Simulation summary

NiRhAl2 (Pmma) by DFT (r2SCAN) → permittivity at 633 nm (ε1) -4.4, permittivity at 633 nm (ε2) 11
Au4Zn3 (Im-3m) by DFT (r2SCAN) → nearest neighbours (Au–Zn) 2.68 Å
Ti4Co3Cu (Pmmm) by DFT (r2SCAN) → field gradient Vzz (Cu) 0.31 ×10²¹ V/m², field gradient's asymmetry (Cu) 0.56, quadrupole coupling size (Cu) 1.62 MHz, highest NQR line (Cu) 0.853 MHz
La2CdIrO6 (P21/c) by DFT (r2SCAN) → magnetic moment 0.0 μB/atom
Ti3Ga4 (I4/mmm) by DFT (r2SCAN) → colour CIELAB (L*) 76, colour CIELAB (a*) -4, colour CIELAB (b*) 2, colour CIELAB (C*) 4
Pd6AuAl2 (C2/m) by DFT (r2SCAN) → absorption of a small sphere in water (400 to 700 nm) 19 μm²/μm³, absorption of a small sphere in water (700 to 1350 nm) 5.0 μm²/μm³
Ba2TiS4 (P21/c) by r2SCAN+rVV10 → electron effective mass 2.40 m_e
Y2Mo4Ga3C3 (C2/c) by DFT (r2SCAN) → mean Bader basin volume (Y) 14.4 Å³, mean Bader basin volume (Mo) 14.6 Å³, mean Bader basin volume (Ga) 19.3 Å³, mean Bader basin volume (C) 10.9 Å³
ThIrIn5 (P4/mmm) by DFT (r2SCAN) → electrons per atom (filled shells, In 5s) 1.1, band centre from the Fermi level (filled shells, In 5s) -5.80 eV, electrons per atom (filled shells, In 5p) 1.9, band centre from the Fermi level (filled shells, In 5p) -3.28 eV
SrAg2Al2 (I4/mmm) by DFT (r2SCAN) → interband ε2 (3 eV) 6.4, interband ε2 (5 eV) 3.8
VCrRuAl (F-43m) by DFT (r2SCAN) → site moments (V) -1.09 μB, site moments (Cr) 2.63 μB, site moments (Ru) 0.33 μB
SrTe2 (Pnma) by r2SCAN+rVV10 shifted to the HSE06 gap → refractive index at 589 nm (along a) 4.63, refractive index at 589 nm (along b) 4.87, refractive index at 589 nm (along c) 3.33
C12H12Cl2CuN4O10 (P-1) by r2SCAN+rVV10 shifted to the HSE06 gap → onset of direct absorption at 1 per μm 4.80 eV, calculated onset above band gap 0.61 eV, onset of direct absorption at 10 per μm 5.37 eV, direct absorption at 589 nm 0.00 per μm, efficiency of an ideal solar cell 0.5 μm thick by direct absorption 0.0 %
Ag3BeF5 (I4/mcm) by DFT (r2SCAN) → calculated band gap 1.3 eV
Ru2InSi (P4/mmm) by DFT (r2SCAN) → colour CIELAB (L*) 73, colour CIELAB (a*) -3, colour CIELAB (b*) -1, colour CIELAB (C*) 3
CsNa2CrH6 (Pnnm) by hybrid DFT (HSE06) → calculated band gap 4.0 eV
La2Zn5Pb (Cmcm) by DFT (r2SCAN) → bulk modulus 68 GPa
CaAgAu3 (Cmcm) by DFT (r2SCAN) → plasma frequency 4.60 eV, rms Fermi velocity 7.89 ×10⁵ m/s, resistivity times mean free path 19.6 ×10⁻¹⁶ Ω m², lowest plasma frequency 4.39 eV, highest plasma frequency 4.93 eV, resistivity times mean free path along best axis 16.8 ×10⁻¹⁶ Ω m²
MgMo2Si2 (P4/mbm) by DFT (r2SCAN) → states at the Fermi level 0.14 per eV per atom
La4CoBi2 (I4/mmm) by r2SCAN+rVV10 → volume 32 Å³/atom
KP4N7 (Pnma) by DFT (r2SCAN) → electron density of states mass 1.4 m_e, effective density of conduction states at 300 K 4.4e+19 per cm³, distance to the next conduction band 0.16 eV, hole mass 2.3 m_e, hole density of states mass 5.7 m_e, effective density of valence states at 300 K 3.4e+20 per cm³
Mg5Rh3 (I4/mmm) by DFT (r2SCAN) → unscreened plasma energy of free electrons 4.83 eV, lowest plasmon 13.97 eV, plasmonic quality −ε1/ε2 at 633 nm 0.71, sunlight absorbed by an opaque piece 35 %, daylight through a 10 nm film 35 %, width of hyperbolic range 0.00 eV
K2BaRuO4 (I-4m2) by DFT (r2SCAN) → hole mass (in the ab plane) 10 m_e, hole mass (along c) 4.4 m_e
RbFe3P3O8F6 (C2/c) by r2SCAN+U → electron density of states mass 13 m_e, effective density of conduction states at 300 K 1.2e+21 per cm³, distance to the next conduction band of its spin 0.05 eV, hole density of states mass 17 m_e, effective density of valence states at 300 K 1.7e+21 per cm³, distance to the next valence band of its spin 0.18 eV
dicesium disulfide (Cs2S2) (Immm) by r2SCAN+rVV10 → volume 41 Å³/atom [lab value: volume 43.97 Å³/atom (diffraction)]
NaLi2RuH5 (Immm) by DFT (r2SCAN) → mean Bader basin volume (Na) 8.9 Å³, mean Bader basin volume (Li) 3.6 Å³, mean Bader basin volume (Ru) 18.3 Å³, mean Bader basin volume (H) 9.4 Å³
CsCuVCl6 (C2) by hybrid DFT (HSE06) → calculated band gap 2.5 eV
Tl2HgMnBr6 (P-1) by hybrid DFT (HSE06) → calculated band gap 2.0 eV
La2Fe5B4 (Fmmm) by DFT (r2SCAN) → mean Bader charge (La) 1.41 e, mean Bader charge (Fe) 0.11 e, mean Bader charge (B) -0.84 e
Ca2YPaO6 (R3) by r2SCAN + spin-orbit coupling → valence spin splitting 19 meV, valence spin splitting coefficient α 0.26 eV Å, conduction spin splitting 25 meV, conduction spin splitting coefficient α 0.11 eV Å
Ba2YB18 (P4/mmm) by DFT (r2SCAN) → absorption of a small sphere in water (400 to 700 nm) 4.3 μm²/μm³, absorption of a small sphere in water (700 to 1350 nm) 15 μm²/μm³
Ca3Pd3Al8 (C2/m) by DFT (r2SCAN) → resistivity times mean free path along worst axis 57.0 ×10⁻¹⁶ Ω m²